Relaxed structures from a DFT study of C on La's site in LaAlO3 (R-3c)

They can include metastable forms and reference structures, such as a clean host or a free molecule. Learned potentials proposed many of the starting structures, and made any amorphous part.

A periodic cell (Al16CLa15O48, charge +1), relaxed in r2SCAN with forces of up to 0.26 eV/Å left:
80
Lattice="-5.3688 3.0997 8.7405 -5.3688 -3.0997 -8.7405 0 -6.1993 8.7405" pbc="T T T"
Al -5.381 -6.145 -4.394
Al -2.739 -1.584 -4.402
Al -8.126 -1.498 -4.179
O -5.442 -4.628 -3.315
O -4.04 -2.205 -3.21
O -6.814 -2.206 -3.09
Al -5.384 -3.098 -2.251
La -5.299 -6.15 -1.157
O -3.995 -3.936 -1.191
La -2.716 -1.57 -1.187
O -6.688 -3.979 -1.084
La -8.04 -1.556 -1.022
O -5.341 -1.635 -0.942
Al -8.066 -4.626 0.011
Al -5.364 -0.002 -0.002
O -5.108 -7.549 0.818
O -2.531 -2.911 0.859
O -8 -3.05 1.025
O -9.288 -0.714 1.005
La -5.445 -3.101 1.057
O -6.774 -5.51 1.192
O -4.04 -5.131 1.172
O -6.638 -0.714 1.173
O -3.873 -0.636 1.205
O -1.157 -0.321 1.736
Al -5.234 -6.201 2.085
Al -2.761 -1.755 2.203
Al -8.108 -1.513 2.207
C -1.474 0.344 2.784
O -6.536 -7.742 3.072
O -3.912 -6.903 3.183
O -1.438 -2.552 3.216
O -4.089 -2.494 3.152
O -9.398 -2.444 3.196
La -2.667 -4.721 3.304
La -8.08 -4.554 3.263
O -6.726 -2.397 3.254
La -5.456 -0.015 3.299
O -5.556 -4.886 3.431
O -7.951 -0.062 3.362
O -2.469 -0.155 3.476
Al -5.395 -3.117 4.376
O -7.903 -6.045 5.212
O -5.244 -1.457 5.331
O -2.628 -6.15 5.391
O -4.022 -3.856 5.449
La -8.154 -1.501 5.391
La -5.337 -6.246 5.481
O -9.374 -3.775 5.497
O -6.733 0.818 5.528
O -1.327 -3.848 5.554
O -6.707 -3.705 5.58
La -2.635 -1.634 5.588
O -4.092 0.949 5.563
Al -2.699 -4.668 6.537
Al -8.041 -4.64 6.534
Al -5.393 0.002 6.571
O -9.403 -5.6 7.416
O -6.694 -0.952 7.533
O -6.721 -5.524 7.589
O -4.045 -5.493 7.577
La -5.461 -3.077 7.605
O -4.016 -0.766 7.62
O -2.766 -3.114 7.667
O -1.393 -5.489 7.751
O -8.118 -3.227 7.827
O -5.551 1.486 7.913
Al -10.607 -6.102 8.721
Al -8.038 -1.531 8.721
La -2.853 -4.499 9.62
O -5.346 -4.559 9.707
La -8.03 -4.689 9.887
O -6.726 -2.235 9.914
O -4.051 -2.234 9.866
La -5.332 0.003 9.88
Al -5.365 -3.099 10.928
O -3.865 -4.028 11.916
O -6.63 -3.978 11.995
O -5.339 -1.671 12.15
La -5.438 -3.07 14.196

A periodic cell (Al16CLa15O48, charge -1), relaxed in r2SCAN with forces of up to 0.23 eV/Å left:
80
Lattice="-5.3688 3.0997 8.7405 -5.3688 -3.0997 -8.7405 0 -6.1993 8.7405" pbc="T T T"
Al -5.367 -3.084 -8.668
C -5.94 -2.362 -4.898
Al -5.369 -6.127 -4.372
Al -2.706 -1.566 -4.384
O -6.566 -2.467 -3.671
O -5.142 -4.719 -3.162
O -3.951 -2.169 -3.113
Al -5.277 -3.138 -2.196
O -6.727 -3.962 -1.216
O -5.623 -1.556 -1.185
La -5.362 -6.202 -1.105
La -2.627 -1.563 -1.066
O -4.002 -3.737 -0.997
La -8.102 -1.537 -1.019
Al -2.684 -4.648 0.006
O -5.173 -7.638 0.957
O -9.364 -0.859 1.004
O -4.088 -0.926 1.015
O -7.899 -3.083 1.055
La -5.378 -3.073 1.093
O -2.468 -3.081 1.068
O -6.731 -0.669 1.121
O -1.443 -0.644 1.076
O -6.793 -5.567 1.158
O -4.08 -5.211 1.159
Al -5.28 -6.213 2.152
Al -8.104 -1.512 2.215
Al -2.656 -1.531 2.204
O -9.342 -2.489 3.229
O -4.042 -2.52 3.181
O -6.534 -7.442 3.309
O -3.893 -6.803 3.26
La -8.083 -4.582 3.273
La -2.641 -4.636 3.259
O -6.689 -2.292 3.283
O -8.015 -0.021 3.32
La -5.449 -0.024 3.26
O -3.012 -0.022 3.308
O -5.595 -4.789 3.382
O -1.409 -2.315 3.36
Al -5.386 -3.113 4.374
O -7.776 -6.222 5.411
O -2.534 -6.146 5.428
O -9.409 -4.018 5.411
La -2.683 -1.606 5.414
La -8.088 -1.503 5.409
O -5.187 -1.5 5.389
La -5.273 -6.146 5.516
O -4.047 -3.928 5.455
O -1.357 -3.746 5.548
O -6.687 0.736 5.463
O -6.735 -3.705 5.551
O -3.988 0.925 5.593
Al -8.041 -4.647 6.558
Al -2.67 -4.638 6.569
Al -5.36 -0.004 6.57
O -9.358 -5.582 7.555
O -3.985 -5.56 7.602
O -6.701 -0.929 7.561
O -6.666 -5.291 7.691
O -1.299 -5.348 7.659
O -8.26 -3.116 7.686
La -5.397 -3.059 7.679
O -2.842 -3.136 7.708
O -4.018 -0.713 7.671
O -5.508 1.509 7.72
Al -5.382 -6.199 8.728
Al -2.715 -1.553 8.744
La -2.668 -4.717 9.802
O -5.165 -4.643 9.821
O -6.771 -2.461 9.806
La -8.099 -4.692 9.889
O -4.104 -2.155 9.874
La -5.37 0.097 9.912
Al -5.361 -3.085 10.92
O -6.613 -3.992 11.997
O -3.917 -3.713 12.017
O -5.527 -1.555 12.048
Al -2.83 -4.631 13.117
La -5.425 -3.061 14.228

A periodic cell (Al16CLa15O48, charge -3), relaxed in r2SCAN with forces of up to 0.10 eV/Å left:
80
Lattice="-5.3688 3.0997 8.7405 -5.3688 -3.0997 -8.7405 0 -6.1993 8.7405" pbc="T T T"
Al -5.368 -3.111 -8.693
C -5.386 -1.891 -5.09
Al -5.371 -6.154 -4.389
O -5.371 -4.65 -3.299
O -6.868 -2.299 -3.063
O -3.877 -2.282 -3.057
Al -5.365 -3.132 -2.23
La -5.364 -6.196 -1.165
O -6.675 -4.03 -1.102
O -4.016 -4.014 -1.141
La -8.068 -1.557 -1.069
La -2.666 -1.566 -1.076
O -5.371 -1.678 -0.956
Al -5.369 -0.008 -0.024
O -5.364 -7.581 0.833
O -2.679 -3.012 0.942
O -8.054 -3.018 0.95
O -1.418 -0.71 1.046
La -5.37 -3.084 1.081
O -9.343 -0.73 1.062
O -6.71 -0.681 1.142
O -6.766 -5.35 1.208
O -4.03 -5.305 1.166
O -4.056 -0.703 1.166
Al -5.367 -6.163 2.102
Al -8.096 -1.53 2.2
Al -2.641 -1.534 2.199
O -6.612 -7.113 3.22
O -4.078 -7.064 3.196
O -9.341 -2.51 3.22
O -4.015 -2.46 3.195
O -1.381 -2.517 3.194
O -6.693 -2.433 3.17
La -8.062 -4.639 3.277
La -2.677 -4.641 3.277
La -5.367 -0.019 3.256
O -5.377 -4.743 3.385
O -7.921 -0.101 3.409
O -2.809 -0.106 3.412
Al -5.371 -3.114 4.364
Al -8.05 1.491 4.384
Al -2.699 1.492 4.384
O -8.059 -6.113 5.286
O -2.671 -6.113 5.289
O -5.365 -1.449 5.287
La -5.37 -6.378 5.386
La -8.128 -1.518 5.412
La -2.605 -1.525 5.413
O -9.402 -3.806 5.537
O -4.03 -3.768 5.544
O -1.364 -3.79 5.513
O -6.742 -3.739 5.519
O -6.685 0.879 5.535
O -4.086 0.914 5.504
Al -8.039 -4.67 6.546
Al -2.696 -4.671 6.546
Al -5.364 -0.024 6.537
O -9.391 -5.566 7.55
O -1.319 -5.549 7.53
O -3.986 -0.9 7.508
O -3.995 -5.563 7.59
O -6.706 -5.542 7.56
La -5.37 -3.123 7.617
O -6.697 -0.93 7.552
O -8.054 -3.25 7.822
O -2.687 -3.247 7.817
O -5.369 1.404 7.793
Al -8.041 -1.574 8.736
Al -2.696 -1.573 8.734
O -5.367 -4.546 9.666
La -8.122 -4.733 9.861
La -2.611 -4.733 9.854
O -6.726 -2.212 9.924
O -4.075 -2.176 9.869
La -5.371 0.077 9.887
Al -5.369 -3.096 10.895
O -6.719 -3.985 11.93
O -3.959 -3.952 11.885
O -5.363 -1.671 12.167
La -5.374 -3.1 14.211

A periodic cell (Al16CLa15O48, charge -2, atomic moments summing to 0.6 μB), relaxed in r2SCAN with forces of up to 0.22 eV/Å left:
80
Lattice="-5.3688 3.0997 8.7405 -5.3688 -3.0997 -8.7405 0 -6.1993 8.7405" pbc="T T T"
Al -5.371 -3.086 -8.669
C -5.85 -2.256 -4.868
Al -5.371 -6.134 -4.374
O -6.613 -2.41 -3.569
O -5.171 -4.722 -3.155
O -3.876 -2.237 -3.057
Al -5.31 -3.122 -2.203
O -6.779 -3.925 -1.229
O -5.605 -1.54 -1.165
La -5.369 -6.198 -1.084
La -2.647 -1.549 -1.062
La -8.084 -1.536 -1.043
O -4.072 -3.753 -0.947
Al -2.693 -4.65 -0.003
O -5.172 -7.657 0.989
O -9.338 -0.87 0.963
O -4.041 -0.914 0.976
O -6.747 -5.555 1.071
O -7.878 -3.094 1.093
La -5.377 -3.087 1.104
O -2.472 -3.102 1.084
O -1.408 -0.687 1.089
O -4.04 -5.256 1.18
O -6.692 -0.702 1.152
Al -5.307 -6.221 2.172
Al -8.101 -1.511 2.217
Al -2.651 -1.527 2.204
O -9.366 -2.48 3.209
O -4.073 -2.47 3.154
O -6.636 -7.272 3.278
O -3.896 -6.746 3.31
O -5.609 -4.718 3.318
La -8.082 -4.597 3.277
La -2.65 -4.627 3.262
O -8.045 0.005 3.287
La -5.441 -0.022 3.27
O -3.011 -0.004 3.277
O -6.725 -2.266 3.358
O -1.437 -2.325 3.386
Al -5.373 -3.118 4.381
Al -8.065 1.525 4.358
Al -2.79 1.551 4.377
La -5.291 -6.262 5.419
O -9.376 -3.996 5.37
O -4 -3.972 5.367
La -2.642 -1.564 5.394
La -8.102 -1.495 5.41
O -5.143 -1.54 5.445
O -6.627 0.716 5.387
O -7.815 -6.211 5.457
O -2.495 -6.195 5.472
O -1.315 -3.793 5.568
O -6.692 -3.743 5.581
O -3.956 0.879 5.612
Al -8.044 -4.646 6.562
Al -2.69 -4.645 6.561
Al -5.359 -0.008 6.569
O -9.414 -5.542 7.54
O -6.759 -0.887 7.523
O -4.048 -5.522 7.556
O -1.354 -5.321 7.726
O -8.278 -3.098 7.658
La -5.396 -3.08 7.662
O -2.876 -3.094 7.652
O -5.537 1.544 7.67
O -6.739 -5.298 7.771
O -4.083 -0.683 7.771
Al -5.377 -6.196 8.723
Al -2.718 -1.548 8.746
O -6.72 -2.452 9.747
O -5.148 -4.659 9.845
La -2.65 -4.722 9.839
La -8.106 -4.684 9.907
O -4.042 -2.201 9.921
La -5.368 0.098 9.899
Al -5.359 -3.092 10.921
O -6.659 -3.961 11.962
O -5.536 -1.54 12.021
O -3.991 -3.725 12.099
La -5.396 -3.079 14.224

A periodic cell (Al16CLa15O48, atomic moments summing to 0.7 μB), relaxed in r2SCAN with forces of up to 0.34 eV/Å left:
80
Lattice="-5.3688 3.0997 8.7405 -5.3688 -3.0997 -8.7405 0 -6.1993 8.7405" pbc="T T T"
C -6.637 -2.818 -5.869
Al -5.382 -6.148 -4.391
Al -2.734 -1.581 -4.402
Al -8.096 -1.526 -4.257
O -5.415 -4.642 -3.293
O -4.012 -2.208 -3.183
O -6.795 -2.194 -3.091
Al -5.379 -3.099 -2.246
O -3.998 -3.941 -1.173
La -2.718 -1.565 -1.175
La -5.316 -6.164 -1.144
O -6.691 -3.978 -1.093
La -8.044 -1.548 -1.036
O -5.347 -1.643 -0.941
Al -5.369 -0.003 -0.003
O -5.109 -7.552 0.823
O -2.546 -2.894 0.867
O -7.997 -3.045 1.015
O -9.299 -0.723 1.017
La -5.421 -3.093 1.065
O -6.771 -5.482 1.191
O -4.047 -5.142 1.186
O -6.656 -0.7 1.173
O -3.936 -0.633 1.195
O -1.247 -0.306 1.605
Al -5.275 -6.236 2.118
Al -2.729 -1.674 2.202
Al -8.102 -1.512 2.204
O -6.622 -7.622 3.018
O -3.924 -6.916 3.194
O -1.425 -2.56 3.206
O -9.379 -2.456 3.208
O -4.069 -2.473 3.157
O -6.716 -2.406 3.242
La -2.677 -4.71 3.302
La -8.083 -4.568 3.263
La -5.441 -0.018 3.293
O -5.549 -4.869 3.439
O -7.93 -0.072 3.377
O -2.473 -0.139 3.46
Al -5.389 -3.112 4.38
O -7.915 -6.061 5.201
O -5.261 -1.453 5.324
O -2.628 -6.146 5.389
La -8.149 -1.507 5.402
La -5.342 -6.263 5.464
O -9.375 -3.785 5.504
O -4.023 -3.842 5.46
O -6.722 0.83 5.53
O -4.072 0.935 5.549
O -1.329 -3.836 5.555
O -6.709 -3.704 5.584
La -2.619 -1.614 5.55
Al -2.697 -4.662 6.548
Al -8.042 -4.647 6.536
Al -5.389 -0.006 6.569
O -9.407 -5.611 7.431
O -6.702 -0.953 7.532
O -6.718 -5.531 7.571
O -4.052 -5.507 7.566
La -5.434 -3.071 7.607
O -4.013 -0.776 7.61
O -1.396 -5.5 7.729
O -2.769 -3.133 7.694
O -8.111 -3.235 7.837
O -5.543 1.47 7.9
Al -8.041 -1.533 8.73
Al -10.648 -6.121 8.761
Al -2.697 -1.54 8.75
O -5.364 -4.543 9.683
La -2.816 -4.54 9.682
La -8.045 -4.689 9.884
O -6.727 -2.22 9.917
O -4.054 -2.22 9.877
La -5.342 0.017 9.893
Al -5.37 -3.099 10.928
O -3.933 -4.021 11.913
O -6.65 -3.987 11.979
O -5.347 -1.671 12.16
La -5.422 -3.072 14.196

A periodic cell (Al16CLa15O48, charge -1), relaxed in r2SCAN with forces of up to 0.20 eV/Å left:
80
Lattice="-5.3688 3.0997 8.7405 -5.3688 -3.0997 -8.7405 0 -6.1993 8.7405" pbc="T T T"
Al -5.375 -3.101 -8.698
C -6.313 -2.554 -5.522
Al -5.393 -6.137 -4.393
Al -2.757 -1.566 -4.394
O -5.541 -4.652 -3.256
O -4.098 -2.212 -3.256
O -6.882 -2.216 -2.993
Al -5.385 -3.095 -2.217
O -3.933 -3.951 -1.268
La -5.344 -6.183 -1.125
La -2.687 -1.576 -1.127
La -8.086 -1.537 -1
O -6.611 -3.932 -0.939
O -5.245 -1.616 -0.931
Al -2.703 -4.644 0.009
O -5.441 -7.633 0.911
O -1.461 -0.806 0.923
O -4.165 -5.319 1.002
O -2.879 -3.041 0.999
O -8.145 -3.077 1.055
La -5.404 -3.096 1.097
O -9.398 -0.764 1.089
O -6.766 -0.742 1.059
O -6.858 -5.46 1.342
O -4.058 -0.612 1.344
Al -5.302 -6.228 2.147
Al -2.637 -1.61 2.139
Al -8.126 -1.515 2.21
O -3.853 -6.907 3.095
O -1.326 -2.521 3.1
O -6.634 -2.385 3.153
La -2.685 -4.658 3.284
La -8.095 -4.565 3.288
O -9.3 -2.424 3.343
O -7.911 -0.041 3.342
La -5.459 -0.005 3.293
O -6.52 -7.384 3.366
O -5.344 -4.762 3.402
O -3.926 -2.267 3.404
O -2.198 0.043 3.369
Al -5.395 -3.088 4.407
O -8.136 -6.096 5.314
O -4.129 0.758 5.318
O -2.783 -6.132 5.387
O -1.436 -3.852 5.388
O -6.813 -3.801 5.427
La -8.155 -1.496 5.405
O -5.521 -1.505 5.427
La -5.332 -6.249 5.51
La -2.639 -1.577 5.515
O -9.478 -3.79 5.601
O -4.121 -3.805 5.615
O -6.812 0.827 5.596
Al -2.697 -4.647 6.547
Al -8.058 -4.636 6.556
Al -5.387 -0.009 6.552
O -6.643 -5.524 7.496
O -1.288 -5.475 7.508
O -3.931 -0.828 7.496
O -9.33 -5.475 7.656
O -3.968 -5.461 7.713
La -5.436 -3.077 7.654
O -2.59 -3.139 7.711
O -5.264 1.508 7.657
O -7.963 -3.173 7.771
O -6.622 -0.805 7.763
Al -5.376 -6.187 8.77
Al -2.7 -1.558 8.769
O -5.508 -4.576 9.742
La -2.697 -4.646 9.733
O -4.146 -2.284 9.738
La -8.13 -4.699 9.872
La -5.365 0.08 9.872
O -6.827 -2.24 10.013
Al -5.376 -3.101 10.926
O -3.862 -3.989 11.826
O -6.591 -3.922 12.122
O -5.239 -1.637 12.12
Al -2.771 -4.596 13.228
La -5.434 -3.068 14.23

A periodic cell (Al16CLa15O48, charge -2, atomic moments summing to 0.6 μB), relaxed in r2SCAN with forces of up to 0.13 eV/Å left:
80
Lattice="-5.3688 3.0997 8.7405 -5.3688 -3.0997 -8.7405 0 -6.1993 8.7405" pbc="T T T"
Al -5.371 -3.08 -8.682
C -5.839 -2.245 -5.012
Al -5.379 -6.127 -4.382
Al -2.706 -1.562 -4.388
O -6.773 -2.375 -3.302
O -5.236 -4.68 -3.21
O -3.956 -2.154 -3.096
Al -5.342 -3.106 -2.22
La -5.361 -6.186 -1.12
O -6.669 -4.017 -1.112
O -3.973 -3.791 -1.087
O -5.544 -1.59 -1.058
La -2.655 -1.561 -1.078
La -8.074 -1.544 -1.055
Al -2.687 -4.645 -0.001
O -5.188 -7.62 0.941
O -7.915 -3.061 1.048
O -2.52 -3.043 1.015
O -9.388 -0.853 1.017
O -4.12 -5.178 1.125
La -5.379 -3.052 1.076
O -4.103 -0.859 1.094
O -6.759 -0.625 1.111
O -1.462 -0.619 1.06
O -6.831 -5.558 1.192
Al -5.297 -6.178 2.137
Al -8.106 -1.505 2.205
Al -2.656 -1.518 2.204
O -3.865 -6.784 3.206
O -9.327 -2.492 3.244
O -4.014 -2.532 3.194
O -6.663 -2.275 3.245
O -6.571 -7.373 3.258
La -8.082 -4.595 3.275
La -2.65 -4.62 3.267
O -1.378 -2.356 3.278
O -8.036 -0.021 3.329
La -5.436 -0.022 3.27
O -5.581 -4.768 3.38
O -2.991 -0.06 3.367
Al -5.384 -3.108 4.375
Al -2.794 1.53 4.392
O -7.853 -6.143 5.331
La -5.314 -6.266 5.447
O -2.541 -6.14 5.397
La -8.133 -1.475 5.403
O -5.183 -1.484 5.374
La -2.628 -1.536 5.404
O -9.456 -3.955 5.471
O -4.102 -3.952 5.486
O -1.406 -3.724 5.514
O -6.787 -3.648 5.523
O -6.738 0.72 5.489
O -4.1 0.998 5.544
Al -8.044 -4.638 6.542
Al -2.695 -4.64 6.554
Al -5.367 0.001 6.559
O -9.337 -5.605 7.556
O -3.966 -5.588 7.604
O -6.642 -5.337 7.605
O -1.28 -5.341 7.618
La -5.389 -3.074 7.64
O -6.66 -0.957 7.584
O -3.96 -0.688 7.607
O -8.224 -3.157 7.737
O -2.845 -3.148 7.723
O -5.521 1.498 7.732
Al -5.378 -6.191 8.722
Al -2.712 -1.549 8.746
La -2.678 -4.704 9.813
O -5.214 -4.596 9.757
O -4.139 -2.117 9.845
La -8.1 -4.684 9.881
O -6.809 -2.418 9.87
La -5.38 0.108 9.896
Al -5.363 -3.082 10.912
O -3.891 -3.764 11.946
O -6.59 -4.015 12.007
O -5.488 -1.585 12.086
La -5.414 -3.059 14.22

A periodic cell (Al16CLa15O48, charge -3), relaxed in r2SCAN:
80
Lattice="-5.3688 3.0997 8.7405 -5.3688 -3.0997 -8.7405 0 -6.1993 8.7405" pbc="T T T"
Al -5.361 -3.102 -8.682
C -5.736 -2.089 -4.843
Al -5.364 -6.15 -4.381
O -6.766 -2.376 -3.288
O -5.212 -4.706 -3.196
O -3.868 -2.255 -3.054
Al -5.325 -3.128 -2.208
O -6.699 -4.016 -1.151
La -5.365 -6.209 -1.109
O -5.533 -1.607 -1.056
La -2.651 -1.563 -1.073
La -8.047 -1.547 -1.078
O -4.01 -3.813 -1.023
Al -5.356 -0.01 -0.021
O -5.191 -7.653 0.963
O -2.483 -3.094 1.041
O -9.346 -0.88 0.98
O -4.044 -0.888 1.044
O -6.779 -5.557 1.121
O -4.071 -5.241 1.141
O -7.874 -3.085 1.064
La -5.358 -3.086 1.084
O -6.705 -0.666 1.149
O -1.413 -0.687 1.068
Al -5.308 -6.206 2.149
Al -8.088 -1.525 2.206
Al -2.635 -1.537 2.202
O -3.855 -6.784 3.22
O -9.338 -2.512 3.213
O -4.025 -2.494 3.166
O -6.649 -7.207 3.268
O -5.552 -4.701 3.303
La -8.054 -4.63 3.282
La -2.647 -4.64 3.269
O -1.396 -2.372 3.324
O -6.687 -2.272 3.311
O -8.044 -0.027 3.308
La -5.416 -0.032 3.27
O -2.976 -0.042 3.322
Al -5.357 -3.123 4.375
Al -8.056 1.512 4.352
Al -2.763 1.525 4.378
La -5.335 -6.365 5.363
O -7.911 -6.167 5.401
O -2.496 -6.188 5.418
O -9.408 -3.963 5.425
O -4.015 -3.956 5.408
La -8.116 -1.499 5.405
O -5.141 -1.527 5.405
La -2.594 -1.542 5.386
O -6.672 0.689 5.425
O -1.346 -3.768 5.548
O -6.729 -3.707 5.549
O -4.048 0.933 5.555
Al -2.691 -4.666 6.55
Al -8.039 -4.657 6.552
Al -5.352 -0.023 6.556
O -6.689 -0.959 7.544
O -9.382 -5.582 7.554
O -3.99 -5.58 7.577
La -5.369 -3.123 7.633
O -6.699 -5.352 7.698
O -1.312 -5.359 7.666
O -8.237 -3.155 7.701
O -2.862 -3.149 7.7
O -3.997 -0.69 7.68
O -5.52 1.497 7.698
Al -8.045 -1.572 8.733
Al -2.701 -1.566 8.743
O -5.158 -4.631 9.781
O -6.752 -2.455 9.803
La -8.097 -4.702 9.888
La -2.621 -4.737 9.859
O -4.082 -2.149 9.891
La -5.361 0.084 9.887
Al -5.351 -3.105 10.91
O -6.615 -4.022 11.968
O -3.948 -3.769 12.014
O -5.508 -1.589 12.063
La -5.381 -3.089 14.211

A periodic cell (Al16CLa15O48, charge -3), relaxed in r2SCAN with forces of up to 0.13 eV/Å left:
80
Lattice="-5.3688 3.0997 8.7405 -5.3688 -3.0997 -8.7405 0 -6.1993 8.7405" pbc="T T T"
C -6.313 -2.382 -5.875
Al -5.38 -6.149 -4.391
Al -2.731 -1.576 -4.392
O -5.4 -4.682 -3.239
O -4.077 -2.193 -3.244
O -6.891 -2.308 -3.049
Al -5.372 -3.104 -2.24
O -3.894 -3.889 -1.237
La -5.364 -6.191 -1.122
La -2.687 -1.578 -1.112
O -6.582 -3.978 -0.995
La -8.068 -1.557 -1.039
O -5.343 -1.615 -1.003
Al -10.726 -0.017 0.037
O -5.283 -7.61 0.904
O -1.488 -0.843 0.866
O -4.152 -5.256 1.036
O -8.066 -3.065 1.032
O -2.733 -3.075 1.018
O -6.802 -0.682 1.027
La -5.37 -3.077 1.082
O -9.425 -0.819 1.096
O -4.142 -0.8 1.241
O -6.816 -5.43 1.252
Al -5.307 -6.181 2.152
Al -2.647 -1.565 2.182
Al -8.102 -1.523 2.198
O -3.857 -6.86 3.139
O -6.606 -2.335 3.138
O -1.321 -2.447 3.155
O -6.594 -7.182 3.335
La -8.069 -4.634 3.272
La -2.663 -4.644 3.287
O -9.267 -2.48 3.331
O -3.939 -2.461 3.338
O -7.928 -0.048 3.336
La -5.389 -0.007 3.276
O -5.422 -4.755 3.396
O -2.767 -0.05 3.383
Al -5.385 -3.107 4.391
Al -2.736 1.537 4.444
O -8.01 -6.125 5.344
O -2.678 -6.153 5.401
O -1.459 -3.794 5.408
O -6.849 -3.705 5.422
La -8.137 -1.499 5.398
O -5.372 -1.491 5.379
La -2.6 -1.528 5.422
O -4.168 0.905 5.411
La -5.345 -6.293 5.451
O -9.503 -3.895 5.581
O -4.159 -3.905 5.611
O -6.825 0.744 5.596
Al -2.687 -4.655 6.575
Al -8.037 -4.645 6.551
Al -5.364 -0.019 6.557
O -6.569 -5.421 7.492
O -1.214 -5.423 7.517
O -3.885 -0.781 7.488
O -9.27 -5.562 7.652
O -3.907 -5.554 7.708
La -5.354 -3.107 7.67
O -2.656 -3.148 7.711
O -6.572 -0.906 7.734
O -5.332 1.483 7.687
O -8.049 -3.183 7.762
Al -5.353 -6.196 8.745
Al -8.046 -1.563 8.747
Al -2.685 -1.568 8.745
O -5.402 -4.604 9.77
O -4.162 -2.191 9.768
La -8.113 -4.705 9.882
La -2.558 -4.741 9.915
La -5.384 0.098 9.882
O -6.841 -2.349 9.988
Al -5.364 -3.103 10.926
O -3.914 -3.848 11.919
O -6.581 -3.984 12.105
O -5.351 -1.606 12.1
La -5.391 -3.088 14.21

A periodic cell (Al16CLa15O48, charge -1), relaxed in r2SCAN with forces of up to 0.21 eV/Å left:
80
Lattice="-5.3688 3.0997 8.7405 -5.3688 -3.0997 -8.7405 0 -6.1993 8.7405" pbc="T T T"
Al -5.369 -3.102 -8.708
C -5.354 -2.028 -5.397
Al -5.37 -6.139 -4.393
O -5.373 -4.666 -3.265
O -6.799 -2.254 -3.096
O -3.962 -2.227 -3.102
Al -5.369 -3.115 -2.226
La -5.373 -6.186 -1.186
O -6.678 -3.994 -1.078
O -4.017 -3.979 -1.119
La -8.076 -1.58 -1.063
La -2.653 -1.583 -1.06
O -5.367 -1.641 -0.952
Al -5.368 -0.005 0.011
O -5.38 -7.561 0.808
O -8.081 -3.002 0.956
O -2.668 -3.006 0.961
La -5.369 -3.047 1.076
O -9.328 -0.663 1.079
O -1.428 -0.669 1.051
O -3.99 -5.331 1.224
O -6.707 -0.682 1.156
O -4.057 -0.704 1.175
O -6.792 -5.348 1.26
Al -5.376 -6.114 2.068
Al -8.099 -1.516 2.211
Al -2.638 -1.518 2.21
O -6.438 -7.372 3.204
O -4.293 -7.385 3.177
O -9.347 -2.481 3.231
O -6.681 -2.483 3.161
O -4.023 -2.49 3.201
O -1.374 -2.493 3.2
La -8.103 -4.594 3.267
La -2.632 -4.588 3.263
La -5.363 -0.03 3.271
O -5.358 -4.872 3.476
O -7.887 -0.135 3.46
O -2.826 -0.13 3.451
Al -5.369 -3.116 4.374
Al -8.033 1.457 4.418
Al -2.7 1.461 4.411
O -7.94 -6.112 5.225
O -2.803 -6.106 5.211
O -5.381 -1.431 5.288
La -8.124 -1.535 5.431
La -2.61 -1.531 5.43
O -9.398 -3.828 5.512
O -1.374 -3.808 5.485
O -6.723 -3.746 5.537
O -4.075 0.941 5.536
La -5.367 -6.204 5.575
O -4.057 -3.764 5.582
O -6.695 0.925 5.575
Al -8.041 -4.658 6.529
Al -2.692 -4.658 6.531
Al -5.364 -0.006 6.549
O -9.379 -5.573 7.511
O -1.331 -5.575 7.477
O -3.986 -0.898 7.507
O -6.702 -5.517 7.578
O -3.998 -5.542 7.603
La -5.371 -3.054 7.645
O -6.705 -0.905 7.556
O -8.08 -3.225 7.797
O -2.653 -3.234 7.809
O -5.354 1.409 7.822
Al -8.038 -1.559 8.744
Al -2.698 -1.559 8.743
O -5.366 -4.553 9.69
La -8.055 -4.721 9.78
La -2.675 -4.727 9.795
O -4.077 -2.193 9.848
O -6.711 -2.222 9.894
La -5.361 0.091 9.894
Al -5.368 -3.091 10.894
O -6.786 -3.976 11.912
O -3.916 -3.95 11.883
O -5.365 -1.668 12.147
La -5.369 -3.086 14.203
